Crystal  Symmetry  System  Method  Remark  Result  experiment
trigonal Fe₂Si  P3̄m1, no. 164  +0.8% strain applied along the [0001] axis  OFR2  -  mean density of states in a window of roughly ±0.2 eV centred on EF 0.479 states/eV per atom; spin polarisation near the Fermi level 74.10 %; maximum atom-resolved spin moment 2.581 μ_B  -
cubic VHg  Pm3̄m, no. 221  -  DFT-PBEsol  not the ground state  enthalpy of formation 0.43 eV per atom  -
monoclinic Na₂ScSbSe₄  P2/m, no. 10  -  DFT-PBEsol  -  mass per unit volume 4.577 g/cc; mean nearest-neighbor separation 2.805 angstrom; unit-cell edge length a 6.990 angstrom; b lattice parameter 3.986 angstrom; length of lattice vector c 7.251 angstrom; lattice parameter β (conventional cell) 108.3 deg  -
LaNiO6Br  P312  on the lattice of LaNiO6I  DFT-r2SCAN  -  calculated energy band gap 0.90 eV  -
hexagonal SrCuGa  P6₃/mmc, no. 194  -  PET-OMAD-S (machine-learned potential)  without LO-TO splitting  highest-frequency Γ mode without LO–TO splitting 191 cm-1  -
tetragonal LiAlSe₂  I4̄2d, no. 122  -  DFT-PBEsol  -  mass per unit volume 3.448 g/cc; mean nearest-neighbor separation 2.436 angstrom; unit-cell edge length a 5.880 angstrom; mean Al-site bond distance (CN = 4) 2.399 angstrom  -
Cu2ZnGeS3Te  Cm  P1 order with 50% unlike pairs  DFT-PBEsol  -  V/N 20.0 Å³ per atom  -
hexagonal Hf₃Pd₂Al₃  P6̄2m, no. 189  -3% strain applied along the [11̄00] axis  PBEsol+DMFT  -  maximum PM-phase persistent d-shell moment 0.019 μ_B; largest unscreened (instantaneous) d-shell local moment 0.845 μ_B; effective mass enhancement 1.005  -
trigonal HgO  P3₂21, no. 154  under biaxial strain of -1.5% in the (101̄0) plane  vdW-DF-C09  doubtful  mh* (harmonic average over directions) 0.997 m_e  -
orthorhombic In₅N₂Sb₃  Imm2, no. 44  -1.6% strain applied along the [010] axis  DFT-r2SCAN  -  unit-cell edge length a 3.486 angstrom; b lattice parameter 24.14 angstrom; length of lattice vector c 5.613 angstrom; mass per unit volume 6.801 g/cc; mean nearest-neighbor separation 2.472 angstrom; shortest N–neighbor distance in the first coordination shell 2.133 angstrom  -
cubic TiTaRe₄  F4̄3m, no. 216  -  rev-vdW-DF2  doubtful: it includes the strain energy of another functional's geometry  enthalpy of formation -0.11 eV per atom  -
tetragonal V₂O₅  I4/mmm, no. 139  constrained to the Nb₂O₅ lattice  DFT (LDA)  -  net magnetization 0.00 Bohr magnetons per atom  -
CO2  Pbcn  at 3 GPa  rVV10  without LO-TO splitting  highest-frequency Γ mode without LO–TO splitting 2322 cm-1  CO2 (alpha-CO2 (cubic), Pa-3): highest zone-centre phonon = 2344 cm⁻¹ (film, 65 K, infrared transmission spectroscopy)
orthorhombic Sr₂Rh₂Ni  Immm, no. 71  -  PET-OMat-S (machine-learned potential)  -  lowest optical-branch frequency at the BZ center (negative for an imaginary mode) 70.38 cm-1  -
tetragonal SrMnAgP  P4/nmm, no. 129  -  DFT-PBEsol  -  V/N 19.8 Å³ per atom  -
rhombohedral InGa₃BAs₅  R3m, no. 160  -  PET-MAD-S 1.6 (machine-learned potential)  -  bulk modulus 69 GPa  -